DFT results

Calculations on rhombohedral tristrontium tellurate (Sr3TeO6) (space group R-3) with DFT (r2SCAN) yield a mean atomic volume of 16.2 Å³/atom. In experiments on Sr3TeO6 (P-1), the volume is 14.36 Å³/atom (296 K, diffraction).
Calculations on 6H-barium ruthenium trioxide with DFT (r2SCAN) yield a mean atomic volume of 13.4 Å³/atom. Experimentally, BaRuO3 (R-3m) has a volume of 13.78 Å³/atom (diffraction).